First-principles data

- Re5Ga in Cmmm, +3% biaxial strain in the (100) plane: r²SCAN volume 15.0 Å³ per atom
- SnSiO4 in I-4, +1.5% biaxial strain in the (001) plane: rigid-ion Morse (force field) (remark: doubtful) volume 22.7 Å³ per atom
- manganese (Mn) in R-3m, +2% biaxial strain in the (0001) plane: MEAM (force field) volume 12.8 Å³ per atom [measured: unstrained Mn (I-43m): volume = 12.21 Å³/atom (298 K, diffraction)]
- Cs2KRbCa4Sb4 in I4mm, -1.5% uniaxial strain along [100]: LDA volume 38.3 Å³ per atom
- Ca10CuAg in I4/mmm: r2SCAN+rVV10 volume 35.7 Å³ per atom
- Sc2RuAl in Fm-3m: HSE06 volume 17.6 Å³ per atom
- TiVInC in P-6m2: PET-OMAD-S (machine-learned potential) volume 13.8 Å³ per atom
- Sr4ZnIn in P4/mmm: HSE06 volume 40.1 Å³ per atom
- SrCu2O2 in I41/amd: r²SCAN volume 14.6 Å³ per atom
- GaAlN2 in R3m: N12 volume 10.7 Å³ per atom
- Au2InGaTe4 in I-4, at 8 GPa: r²SCAN volume 28.2 Å³ per atom
- LaYPdZn in Amm2: BEEF-vdW volume 25.4 Å³ per atom
- HfTiSi in I4/mmm: r2SCAN+SOC volume 17.0 Å³ per atom
- ScTiAg8 in P4/m: PBEsol volume 16.7 Å³ per atom
- Sr3Fe2O5 in Immm, at 6 GPa: PBEsol (remark: doubtful) volume 12.8 Å³ per atom
- InAl3As4 in Cm: PET-OMAD-S (machine-learned potential) volume 24.1 Å³ per atom
- SrCuP in P6_3/mmc: HSE06 volume 20.9 Å³ per atom
- diamond-structure lead: PBEsol volume 41.2 Å³ per atom [measured: Pb (Fm-3m): volume = 30.33 Å³/atom (diffraction)]
- BeZn3SeS3 in Pmm2: optB88-vdW volume 19.3 Å³ per atom
- cubic LaFeO3 in Pm-3m: CHGNet 0.3.0 (machine-learned potential) volume 12.4 Å³ per atom [measured: LaFeO3 (Pnma): volume = 12.14 Å³/atom (275 K, diffraction)]
- Cd3Hg2STe4 in R3m: PET-OMAD-S (machine-learned potential) volume 32.4 Å³ per atom
- Ag3SbTe4 in C2/m: HSE06 volume 26.8 Å³ per atom
- B2 InLa: LDA volume 29.0 Å³ per atom
- moganite (SiO2) in C2/c: r²SCAN volume 12.7 Å³ per atom [measured: volume = 12.67 Å³/atom (298 K, diffraction)]
- YCuOS in R-3m: r²SCAN volume 15.4 Å³ per atom
- L21 YPd2Sn, at 2.5 GPa: PBEsol volume 18.4 Å³ per atom [measured: YPd2Sn (Fm-3m) at ambient pressure: volume = 18.96 Å³/atom (diffraction)]
- Fe2Pd3Ag in P4/mmm: SevenNet-0 (machine-learned potential) volume 14.7 Å³ per atom
- Mg4SSe2Te in P-4m2: PBEsol volume 26.8 Å³ per atom
- TiRh3 in Pm-3m: HISS+SOC volume 13.6 Å³ per atom [measured: volume = 13.96 Å³/atom (diffraction)]
- CsKAuP in Ama2: MACE-MPA-0 (machine-learned potential) (remark: doubtful: it relaxed to a cell whose proportions differ from the given one's by over 8%) volume 34.1 Å³ per atom
- body-centered cubic lithium metal, -1.2% uniaxial strain along [001]: r²SCAN volume 21.0 Å³ per atom [measured: unstrained Li (Im-3m): volume = 21.05 Å³/atom (20 K, diffraction)]
- diamond (carbon): r²SCAN volume 5.7 Å³ per atom [measured: volume = 5.67 Å³/atom (323 K, diffraction)]